O₆TeTiZn in P3̄1c; r²SCAN; calculated band gap 2.88 eV
As₂Ca₅ in P1̄; HSE06; calculated band gap 0.00 eV
Y2FeCrO6 in P21/c; HSE06; calculated band gap 3.10 eV
AuC₃NH₅Cl in P2₁/m; HSE06; calculated band gap 4.37 eV
GdLaO₃ in Pnma; HSE06; calculated band gap 6.13 eV
Y4MgS5 in I4/m; HSE06; calculated band gap 0.00 eV
Tl2U2Se5 in Cmce; HSE06; calculated band gap 1.05 eV
AgCr₂CuO₄ in P6̄m2; r2SCAN+U; calculated band gap 1.72 eV
SrMg3Zn3 in P63/m; r²SCAN; calculated band gap 0.00 eV
Pb₄S₃Se in R3̄m; HSE06; calculated band gap 0.78 eV
As₂OSeSr₅ in Cmc2₁; r2SCAN+rVV10; calculated band gap 1.32 eV
BaAg2F6 in C2/c; HSE06; calculated band gap 3.06 eV
Ag₂Cl₆K₂Mg in R3̄m; r2SCAN+rVV10; calculated band gap 3.19 eV
F₃PdTl in Pm3̄m; HSE06; calculated band gap 3.45 eV
Cl₈Sn₂TlV in P1̄; HSE06; calculated band gap 2.38 eV
CaPd₄Si₃ in P4/mmm; r²SCAN; calculated band gap 0.00 eV
Li₂O₄SnYb in Imm2; HSE06; calculated band gap 0.00 eV
LiNaSe₄Tb₂ in Imma; r²SCAN (remark: 4f levels left out); calculated band gap 1.99 eV
Cs₂NiP₂ in Cmcm; HSE06; calculated band gap 1.59 eV
Ba₂F₇La in Cm; HSE06; calculated band gap 8.26 eV
SrLaCuS3 in Cmcm; r²SCAN; calculated band gap 1.69 eV [measured: SrLaCuS3 (alloy, Pnma): band gap 1.86 eV (diffuse reflectance)]
I₃IrY₃ in P2₁/m; HSE06; calculated band gap 0.00 eV
Sr2Pt4GeSi3 in P-4m2; r²SCAN; calculated band gap 0.00 eV
Cs3TlV2O8 in P-3m1; r²SCAN; calculated band gap 2.92 eV
LiCe2CuO2Te2 in P-4m2; HSE06; calculated band gap 2.57 eV
Ti3Fe8Ge in R3m; r²SCAN; calculated band gap 0.00 eV
O₆TeZn₃ in C2/c; HSE06; calculated band gap 3.22 eV
K₃O₈PaV₂ in C2/m; HSE06; calculated band gap 2.55 eV
Cs2Pb2Si2O7 in P-3m1; HSE06; calculated band gap 4.45 eV
Ba₂GdO₆Pa in C2/m; HSE06; calculated band gap 5.27 eV
Cs2Na3Cl5 in Immm; HSE06; calculated band gap 5.78 eV
Pr(HF)(BF4)2F in P21/m; HSE06 (remark: 4f levels left out); calculated band gap 9.98 eV